formula, symmetry, expt., method, remark, result
Mg4La2IrRh, Amm2, -, PET-OMAD-S (machine-learned potential), -, "Voigt–Reuss–Hill shear modulus 24.46 GPa; VRH Young's modulus 64.57 GPa; Hill-averaged Poisson ratio 0.320; speed of sound (longitudinal, polycrystalline) 3.857 km/s; polycrystalline shear wave velocity 1.984 km/s; θD from the mean sound velocity 234.7 K"
Ti4Al3, P63/m, -, PET-MAD-S 1.6 (machine-learned potential), -, Voigt–Reuss–Hill shear modulus 60.77 GPa; VRH Young's modulus 151.2 GPa; elastic stiffness c11 177.7 GPa; elastic stiffness c12 61.74 GPa; elastic stiffness c13 53.90 GPa; elastic stiffness c33 191.4 GPa
Ta₅Mo₃, C2/m, -, EAM (force field), -, "Voigt–Reuss–Hill shear modulus 83.42 GPa; VRH Young's modulus 221.4 GPa; Hill-averaged Poisson ratio 0.327; speed of sound (longitudinal, polycrystalline) 4.726 km/s; polycrystalline shear wave velocity 2.396 km/s; θD from the mean sound velocity 310.7 K"
beta-Cu₂V₂O₇, C2/c, "Cu2V2O7 (Fdd2): ordered moment = 0.84 μB (for Cu, 5 K, neutron powder diffraction)", DFT (PBEsol), not the ground state, "Voigt–Reuss–Hill shear modulus 27.99 GPa; VRH Young's modulus 73.84 GPa; largest local spin magnetic moment μ_spin 0.596 μB; Hill-averaged Poisson ratio 0.319; speed of sound (longitudinal, polycrystalline) 5.212 km/s; polycrystalline shear wave velocity 2.686 km/s"